First-principles data

2H-PbI2 (P-3m1), -3.6% biaxial strain in the (0001) plane, other dimensions held by PBE+D3(BJ) (remark: without LO-TO splitting) -> ω$_{max}$(Γ) 121 1/cm; vs measured: PbI2 (P-3m1): highest zone-centre phonon 93.97 cm⁻¹ (film, Raman spectroscopy)
cobalt vanadium ruthenium oxide CoV$_{2}$RuO$_{6}$ (No. 146) by r²SCAN (remark: doubtful) -> cell volume per atom 9.9 Å^3/atom
hexagonal hafnium diboride, +2.4% biaxial strain in the (0001) plane by PBEsol -> density of states N(E) averaged over approximately E$_{F}$ ± 0.2 eV 0.111 states/eV per atom, strain-induced change in total energy 20.18 meV per atom, mean in-plane stress (negative in compression) 13.46 GPa
Gd$_{3}$Pd$_{7}$BC (No. 194) by PBE+U -> cell volume per atom 16.8 Å^3/atom
MgZn3O4 (P-43m), +3% uniaxial strain along [001] by PBEsol (remark: doubtful) -> σ (uniaxial, tension positive) 1.884 GPa
Si5CGe4 (I-4m2), +2% biaxial strain in the (001) plane by PBE -> out-of-plane strain ε$_{⊥}$ for the (001) orientation -1.449 %
Zr$_{2}$Si$_{2}$SO$_{7}$ (No. 8) by LDA -> average electron effective mass 1.73 m0
tausonite (STO) by revTPSS (remark: without LO-TO splitting) -> ω$_{max}$(Γ) 558 1/cm; vs measured: highest zone-centre phonon 544 cm⁻¹ (cubic perovskite, single crystal, 300 K, infrared ellipsometry)